DFT results

According to HSE06, ordered Mg$_{0.25}$Zn$_{0.75}$S [P3m1] has a computed VBM–CBM gap of 3.6 eV. In the lab, Mg0.25Zn0.75S (alloy, P63mc) shows a band gap of 3.95 eV (film, 300 K, optical transmission).
According to r2SCAN, SnSb$_2$Se$_2$Te$_2$ [R$\bar{3}$m] (ε$_{biax}$ = -0.8% in the (0001) plane) has an average DOS within approximately ±0.2 eV of the Fermi level of 0.269 states/eV per atom, a total energy per atom referenced to zero strain of 0.738 meV per atom and a half-trace of the in-plane stress tensor (compression negative) of -0.525 GPa.
According to RPBE, LiLaHfTiO$_6$ [F$\bar{4}$3m] has a computed smallest direct gap of 2.557 eV.
According to PBE, Li$_9$Ge$_4$ (lithium germanide) [P6$_3$/mmc] (under uniaxial strain of -1.2% in the [0001] direction) has an average DOS within approximately ±0.4 eV of the Fermi level of 0.200 states/eV per atom, a total energy per atom referenced to zero strain of 0.799 meV per atom and a σ (uniaxial, tension positive) of -1.442 GPa.
At the PBEsol level, ScB$_4$N$_5$ [R3m] shows a mean atomic volume of 7 Å³/atom.
At the LDA level, a two-dimensional (2D) nanosheet of GeIn$_2$Te$_4$ (under an in-plane biaxial strain of -0.75%) shows a vacuum work function of 5.4 eV.
At the optB88-vdW level, ZrSSe [P3m1] (under uniaxial strain of +1.2% in the [11$\bar{2}$0] direction) shows a mean atomic volume of 24 Å³/atom.
According to PBEsol, WZ aluminium arsenide (ε$_{biax}$ = -3% in the (0001) plane) has an a of 3.888 Å, a unit-cell parameter c of 6.692 Å, a volumetric mass density of 3.864 g/cc, a ⟨d$_{NN}$⟩ of 2.415 Å, a shortest bond length from Al to its first coordination sphere of 2.415 Å and a longest center-to-vertex distance in the Al coordination polyhedron of 2.456 Å. When unstrained AlAs (phase not stated) is measured, the density is 3760 kg/m³ (4 K).
At the GFN1-xTB (tight binding) level, wurtzite boron nitride shows an energy per atom referenced to the P63/mmc structure of -92.27 meV per atom.
According to rSCAN, ScBa$_2$Cu$_3$O$_7$ (scandium barium copper oxide) [Pmmm] (remark: doubtful) has an average DOS within approximately ±0.4 eV of the Fermi level of 0.236 states/eV per atom.
At the r2SCAN level, trilithium tantalate [Pmn2$_1$] shows a m$_e$* of 0.70 mₑ.
According to PBE, TiV$_3$O$_8$ (titanium vanadium oxide) [Immm] has an a of 5.747 Å, a unit-cell edge length b of 6.486 Å, a unit-cell parameter c of 6.523 Å, a volumetric mass density of 4.489 g/cc and a ⟨d$_{NN}$⟩ of 1.923 Å.
At the r2SCAN level, SrAgMnF$_6$ (strontium silver manganese fluoride) [C2/c] shows a magnetization M of 0.4 μ_B/atom.
According to PBE, PtNiGe$_2$ (platinum nickel germanide) [Pmc2$_1$] (remark: doubtful: it includes the strain energy of another functional's geometry) has an enthalpy of formation of -0.4 eV per atom.
According to PBE, cubic zinc telluride (remark: without LO-TO splitting) has a maximum zone-center phonon frequency (no LO-TO splitting) of 167 cm^-1. As measured, ZnTe (F-43m) has a highest zone-centre phonon of 177 cm⁻¹ (zinc blende, single crystal, 300 K, off-resonance Raman).
According to PET-MAD-S 1.6 (machine-learned potential), TeO3 [R-3c] has a mean atomic volume of 12 Å³/atom. In experiments on it, the volume is 11.35 Å³/atom (diffraction).
According to PET-OMAD-S (machine-learned potential), vanadium hemicarbide [P$\bar{3}$m1] has an elastic stiffness c44 of 53.63 GPa, a ν$_H$ of 0.324, a polycrystalline longitudinal elastic wave velocity v$_l$ of 7.480 km/s, a polycrystalline shear wave velocity of 3.820 km/s and an elastic-constant Debye temperature T$_D$ of 580.8 K. In experiments on VC0.5 (alloy, orthorhombic, Pbcn), the Debye temperature is 490 K (calorimetric).
At the PBE level, Ti$_2$Ni$_{21}$B$_6$ (titanium nickel boride) [Fm$\bar{3}$m] shows a mean atomic volume of 10 Å³/atom.
According to LDA, CdZn [P-6m2] has an elastic-constant Debye temperature T$_D$ of 171.7 K.
According to CHGNet 0.3.0 (machine-learned potential), Ti$_2$Ta$_2$NbVC$_6$ [Amm2] has a mean atomic volume of 11 Å³/atom.
At the MACE-MPA-0+D3(BJ) (machine-learned potential) level, HfSiC$_2$ [P3m1] shows a frequency of the lowest Γ-point optical mode (negative values denote imaginary frequencies) of -26.56 cm^-1.
At the PBE level, ordered Ge$_{0.5}$Si$_{0.5}$O$_2$ [I$\bar{4}$] (ε$_{biax}$ = +1.5% in the (001) plane) shows a frequency of the lowest Γ-point optical mode (negative values denote imaginary frequencies) of 140.3 cm^-1, an average ε$_∞$ of 2.450, an orientationally averaged refractive index in the long-wavelength limit of 1.565 and a double refraction (n$_e$ − n$_o$) of 0.003.
At the PBEsol level, PdAuSn4Sb4 [C222] (+1.2% uniaxial strain along [010]) (remark: doubtful) shows an average DOS within approximately ±0.2 eV of the Fermi level of 0.494 states/eV per atom and a total energy per atom referenced to zero strain of 0.838 meV per atom.
According to PBEsol, BaSrHf₂S₆ [P6̄m2, No. 187] has a mean atomic volume of 24 Å³/atom.
According to r2SCAN, a two-dimensional (2D) nanosheet of ordered ZrS$_{1.25}$Se$_{0.75}$ (under an in-plane biaxial strain of +1.6%) has a harmonic mean of the directional hole effective masses of 0.245 mₑ.
According to rVV10, ordered Sn$_{0.5}$Ge$_{0.5}$Se [Pmc2$_1$] (ε = -4.5% along [100], all other strain components zero) has a ⟨d$_{NN}$⟩ of 2.644 Å, a shortest bond length from Se to its first coordination sphere of 2.591 Å and a longest center-to-vertex distance in the Se coordination polyhedron of 2.919 Å.
According to PBEsol, Pd2Cu [Cmcm] (at 8 GPa) has an a of 3.674 Å, a unit-cell edge length b of 11.32 Å, a unit-cell parameter c of 3.770 Å, a volumetric mass density of 11.71 g/cc, a ⟨d$_{NN}$⟩ of 2.604 Å and an average distance from the Cu site to its 12 nearest neighbors of 2.637 Å.
At the PBE level, BaCaVO4 [I4mm] (-3% biaxial strain in the (100) plane) shows a spin polarisation in the vicinity of the Fermi level of 85.23 % and a largest on-site spin moment of 0.865 μB.
At the SevenNet-0 (machine-learned potential) level, ScGaAl$_4$N$_6$ (scandium gallium aluminum nitride) [P3m1] shows a mean atomic volume of 11 Å³/atom.
According to r²SCAN+rVV10, PbTe [P63/mmc] has a relative energy (rocksalt phase = 0) of 43.52 meV per atom.
According to PBEsol, strontium titanium oxide [Pm$\bar{3}$m] (in the unit cell of SrMnO$_3$) has a ν$_H$ of 0.264, a polycrystalline longitudinal elastic wave velocity v$_l$ of 9.044 km/s, a polycrystalline shear wave velocity of 5.120 km/s and an elastic-constant Debye temperature T$_D$ of 764.8 K. As measured, SrTiO3 (perovskite, Pm-3m) has a longitudinal speed of sound of 8.03 km/s (isotropic aggregate). As measured, unstrained SrTiO3 (Pm-3m) has a Poisson's ratio of 0.237 and a Debye temperature of 490 K. As measured, unstrained SrTiO3 (perovskite, Pm-3m) has a transverse speed of sound of 4.778 km/s (298 K, Hill average of single-crystal elastic constants, ultrasonic pulse).
At the SCAN level, PtPdSi$_2$ (platinum palladium silicide) [P2$_1$/m] (under uniaxial strain of +2.4% in the [001] direction) shows an average DOS within approximately ±0.2 eV of the Fermi level of 0.262 states/eV per atom.